How well do first-principles methods describe Nd3Si2O8Cl (Pnma)?

### Volume
| source | value | notes |
|---|---|---|
| lab | 14.52 Å³/atom | diffraction |
| r2SCAN | 14.69 Å³/atom | calculated |